Simulation summary

Q: What does SevenNet-0 (machine-learned potential) give for ordered Sc0.5In0.5N (space group No. 166)?
A: The incompressibility is 169 GPa.

Task: estimate the PBEsol result for ordered W0.75Mo0.25Si2 (space group No. 12) (under uniaxial strain of +1.5% in the [010] direction, other dimensions fixed).
Answer: nearest-neighbor distance averaged over all atoms 2.593 Å, min. Si–1NN distance 2.577 Å and maximum first-shell bond length around silicon 2.642 Å

Task: estimate the PBE+D3(BJ) result for ordered Mg0.5Zn0.5O (space group No. 51) (biaxially strained by -1% in the (100) plane).
Answer: atomic volume 11.2 Å³/atom

Task: estimate the LDA result for the yttrium nickel carbide YNiC2 (space group No. 38) (biaxially strained by -3% in the (001) plane).
Answer: density of electronic states g(E) within roughly 0.2 eV on either side of the Fermi level 0.357 states/eV per atom, avg. Fermi velocity vF 3.307 10⁵ m/s, energy relative to the unstrained structure 21.91 meV/atom and direction-averaged in-plane stress σip (positive for tension) -10.36 GPa

Q: What does PET-MAD-S 1.6+D3(BJ) (machine-learned potential) give for GaIn3SSe3 (space group No. 156)?
A: The softest optical mode frequency at q = 0 (negative if unstable) is 19.60 1/cm.

Q: What does SevenNet-0 (machine-learned potential) give for A15 PbV3 (space group No. 223) (under uniaxial strain of -1.6% in the [111] direction)?
A: The atomic volume is 15.8 Å³/atom.
Measurements on unstrained PbV3 (Pm-3n) find a volume of 15.04 Å³/atom (diffraction).

Q: What does rev-vdW-DF2 give for Sn5ZnO6 (space group P4mm)?
A: The enthalpy of formation is -1.39 eV atom⁻¹.

Q: What does PBE give for GeSi2 (space group No. 12) (under uniaxial strain of +3% in the [100] direction)?
A: The energy relative to the unstrained structure is 8.199 meV/atom and the uniaxial tensile stress (negative in compression) is 4.058 GPa.

Task: estimate the PBE result for the cobalt hafnium zirconium silicide Co4HfZrSi4 (space group No. 12) (biaxially strained by +2% in the (100) plane).
Answer: maximum first-shell bond length around silicon 2.336 Å and (100) out-of-plane strain -1.605 %

Task: estimate the r2SCAN result for zinc(II) oxide (space group No. 136) (biaxially strained by +2% in the (001) plane).
Answer: softest optical mode frequency at q = 0 (negative if unstable) 71.53 1/cm

Task: estimate the PET-OMat-S (machine-learned potential) result for Si3CGe2 (space group I-4m2).
Answer: atomic volume 17.4 Å³/atom

Task: estimate the PET-OMAD-S (machine-learned potential) result for ordered CdS0.5Se0.5 (space group No. 160).
Answer: C44 12.82 GPa, Poisson's ratio νH in the Hill approximation 0.373, longitudinal acoustic velocity (polycrystalline average) 3.776 km/s, speed of sound (shear waves, polycrystal) 1.698 km/s and Debye temperature ΘD from the average sound velocity 191.6 K

Task: estimate the PBE result for CHf4N3 (space group No. 47) (under uniaxial strain of +2.4% in the [001] direction).
Answer: atomic volume 12.0 Å³/atom

Task: estimate the HSE06@PBE result for sodium carbide (space group No. 142) (biaxially strained by +1.5% in the (001) plane).
Answer: calculated bandgap energy 4.66 eV

Task: estimate the PET-OMat-S (machine-learned potential) result for PZO (space group No. 38).
Answer: atomic volume 15.0 Å³/atom
Experimentally, PbZrO3 (Amm2) has a volume of 14.36 Å³/atom (diffraction).

Task: estimate the PET-OMAD-S (machine-learned potential) result for niobium diboride (space group No. 191) (using the ZrB2 cell parameters).
Answer: softest optical mode frequency at q = 0 (negative if unstable) 332.4 1/cm

Task: estimate the PBE result for cubic lead hafnate (space group No. 221) (remark: doubtful).
Answer: hole effective mass (harmonic mean over directions) 1.635 m_e

Task: estimate the r2SCAN result for InAlSn4P2 (space group P-6m2).
Answer: atomic volume 24.1 Å³/atom

Q: What does GFN1-xTB (tight binding) give for ordered Sn0.25Si0.75C (space group No. 215) (under uniaxial strain of +1.6% in the [111] direction)?
A: The atomic volume is 11.8 Å³/atom.

Q: What does PBEsol give for α-sodium disulfide (biaxially strained by +2.4% in the (0001) plane)?
A: The effective mass of electrons is 0.37 m_e.

Task: estimate the PBE+D3(BJ) result for Hf3SnTe8 (space group P-3m1).
Answer: density 7.899 g/cm3, nearest-neighbor distance averaged over all atoms 2.891 Å, unit cell dimension a 3.942 Å, lattice parameter c 26.16 Å and ⟨dNN⟩ (Te site, 3-fold coordination) 2.891 Å

Task: estimate the GW (G₀W₀@PBE) result for CuPt-ordered GaAlAs2 (space group R3m).
Answer: calculated minimum direct energy gap 1.478 eV

Task: estimate the PET-OMat-S (machine-learned potential) result for BFN (space group No. 25).
Answer: atomic volume 14.0 Å³/atom

Q: What does r2SCAN give for O4PV (space group No. 65)?
A: The net spin moment is 0.00 μ_B/atom.